Computed values

AgAu3Pd2 (C2/m, No. 12), +1% biaxial strain in (001), no Poisson relaxation by r2SCAN (remark: doubtful: two programs disagree under PBEsol) → strain energy per atom 3.308 meV per atom
Sn4GeSi3 (Pmm2, No. 25), (010) biaxial strain, ε = -2.4% by GFN1-xTB (tight binding) → mean atomic volume 26.9 Å3/atom
Mg2Co3Fe3C2 (P4mm, No. 99), uniaxial strain ∥ [110]: +0.5% by LDA → average DOS within approximately ±0.2 eV of the Fermi level 0.813 states/eV per atom, spin polarization ratio near the Fermi energy -60.89 %, largest single-site spin moment (m_max) 1.362 μ_B
Zn5MgO6 (Cm, No. 8), (001) biaxial strain, ε = -1.5% by PBE → calculated Eg^dir 1.070 eV
In2Ga2SbBi3 (Pm, No. 6), -3.6% biaxial strain in (001), no Poisson relaxation by PBEsol → strain energy per atom 21.81 meV per atom, direction-averaged in-plane stress σip (positive for tension) -3.902 GPa
Nb2CN (P4/mmm, No. 123), +1% biaxial strain in (001), no Poisson relaxation by PBEsol (remark: doubtful) → strain energy per atom 4.901 meV per atom
wurtzite AlN (P63mc), at 6 GPa by r²SCAN+D4 → static εr 7.9 [lab value: AlN (wurtzite, P63mc) at ambient pressure: static permittivity 9.14 (300 K, reflectivity)]
RuCoGeSi (P4mm, No. 99), (110) biaxial strain, ε = -3% by PBEsol → average DOS within approximately ±0.2 eV of the Fermi level 0.721 states/eV per atom, mean magnitude of the group velocity on the Fermi surface 2.293 10⁵ m/s, strain energy per atom 34.69 meV per atom, direction-averaged in-plane stress σip (positive for tension) -15.25 GPa
AgCoCa2 (P4/mmm, No. 123), (001) biaxial strain, ε = +2% by LAK → net magnetic moment μ 0.16 Bohr magnetons per atom
Ni3In5Sn3Sb (Amm2) by PBEsol → average DOS within approximately ±0.4 eV of the Fermi level 0.433 states/eV per atom
Ga2B2N3P (Pmm2, No. 25), under 2 GPa pressure by rev-vdW-DF2 → conduction-band effective mass 0.39 m_e
Fe3Mn (R-3m, No. 166), (11-20) biaxial strain, ε = +1% by PET-OMat-S (machine-learned potential) → mean atomic volume 11.3 Å3/atom
InTe, 2D sheet, under an in-plane biaxial strain of +2% by PBEsol → ionisation energy 5.39 eV
γ-GaSe (R3m, No. 160), (0001) biaxial strain, ε = +1.5% by TASK → calculated band gap 1.66 eV [lab value: unstrained GaSe (R3m): band gap 2.0 eV]
Al3PAs2 (Imm2, No. 44), keeping the Ga3PAs2 lattice by PBEsol (remark: doubtful) → conduction-band effective mass 0.31 m_e
HfSi4C5 (R3m, No. 160) by PBE → mean atomic volume 11.5 Å3/atom
SnGeHf2O6, 2D sheet, under an in-plane biaxial strain of +1% by SCAN (remark: doubtful) → ionisation energy 6.19 eV
rock-salt PbSe (Fm-3m) by GFN1-xTB (tight binding) → mean atomic volume 26.0 Å3/atom [lab value: volume 28.45 Å³/atom (120 K, diffraction)]
AuNiY2Mg (Cmmm, No. 65) by revPBE → mean atomic volume 22.5 Å3/atom
Sn2Hf2SeS7 (P1, No. 1), (001) biaxial strain, ε = +0.5% by HSE06@PBE (remark: doubtful: the step to a band edge, which was taken from another method's bands, may not hold here) → calculated band gap 0.56 eV
Li6PAs (P-6m2, No. 187), +4.5% biaxial strain in (10-10), no Poisson relaxation by GW (G₀W₀@PBE) → calculated Eg^dir 2.245 eV
AlB3N4 (Imm2, No. 44) by rVV10 → mean atomic volume 10.3 Å3/atom
ferroelectric LiTaO3 (R3c), +3.6% biaxial strain in the (0001) plane by PBE → calculated band gap 3.59 eV [lab value: unstrained LiTaO3 (R3c): band gap 4.8 eV (powder, UV-vis diffuse reflectance)]
In2EuSi2 (P4mm, No. 99), uniaxial strain ∥ [001]: +2.4% by PBEsol → largest single-site spin moment (m_max) 6.577 μ_B, strain energy per atom 2.233 meV per atom, uniaxial stress (tension positive) 1.258 GPa
Sn5Ge3 (Cm, No. 8), Cm ordering, 50% unlike pairs by MACE-MPA-0 (machine-learned potential) → heat of formation 0.05 eV atom⁻¹
Al3P2As (C222, No. 21), +2.4% biaxial strain in (001), no Poisson relaxation by HSE06@PBE → calculated Eg^dir 2.119 eV
Ta2O5 (Cm, No. 8) by MACE-MPA-0 (machine-learned potential) → mean atomic volume 13.2 Å3/atom [lab value: Ta2O5 (Pmmm): volume 12.73 Å³/atom (diffraction)]
HfSnSi2O8 (Cmmm, No. 65), keeping the SnGeSi2O8 lattice by MACE-MPA-0 (machine-learned potential) → minimum optical phonon frequency ω_min at the Γ point (imaginary modes negative) 89.11 cm⁻¹
TiTaSi2 (P2_1/m, No. 11), keeping the HfTiSi2 lattice by LDA → calculated band gap 0.00 eV
InGeSbTe4 (I-4m2, No. 119) by PET-OMat-S (machine-learned potential) → mean atomic volume 31.8 Å3/atom
Ba5ZrV4O15 (P1) by PBE+U → mean atomic volume 13.4 Å3/atom
rutile SnO2 (P4_2/mnm, No. 136), (001) biaxial strain, ε = -1% by PBE (remark: doubtful) → ⟨ε∞⟩ 4.796 [lab value: unstrained SnO2 (rutile, P42/mnm): electronic permittivity 3.9]